Crystal, Space group, Case, Theory, Remark, Result, expt.
ordered Sn₀.₂₅Si₀.₇₅O₂, Cmmm, +1.12% shear strain between [010] and [001], GLLB-SC, -, hole mass (harmonic mean over directions) 1.863 m_e, -
ordered AlSe₀.₇₅S₀.₂₅, P3m1, -, PBE+D3(BJ), -, electron effective mass 0.68 electron masses, -
Sn₂Ag₅Zr, Pmm2, -2% biaxial strain in the (100) plane, r2SCAN, -, volume 19.2 Å³ per atom, -
HfSi₂CGe₂, Imm2, -, PBE, -, density of states within about 0.2 eV of the Fermi level 0.317 states/eV per atom, -
HgBaO₂, R3̄m, -, PET-MAD-S 1.6 (machine-learned potential), -, volume 23.8 Å³ per atom, HgBaO2 (P6322): volume = 20.59 Å³/atom (diffraction)
Zn₂SiGeSb₄, Pc, -, r2SCAN, -, density 5.321 g/cm³; mean distance to the nearest neighbour 2.607 Å; lattice constant a 7.064 Å; lattice constant b 7.393 Å; lattice constant c 11.12 Å; β of the conventional cell 129.4 °, -
Zn₃Mg₄O₇, C2/m, C2/m order with 48% unlike pairs, PBE+D3, -, calculated smallest direct gap 2.614 eV, -
ZnFe₅O₈, F4̄3m, -, MACE-MPA-0 (machine-learned potential), not the ground state, volume 11.5 Å³ per atom, -
GaScO₃, C2/m, -, SevenNet-l3i5 (machine-learned potential), -, formation energy -2.71 eV per atom, -
monoclinic nickel diphosphide, -, -0.8% biaxial strain in the (100) plane, PBEsol, -, calculated smallest direct gap 0.299 eV, "unstrained NiP2 (C2/c): optical gap = 0.73 eV (300 K, direct)"
Sn₂PbBaO₆, P4/mmm, -1.6% biaxial strain in the (001) plane, HSE06@PBE, -, calculated band gap 2.62 eV, -
AlGa₃InN₅, R3m, -, GFN1-xTB (tight binding), -, volume 13.6 Å³ per atom, -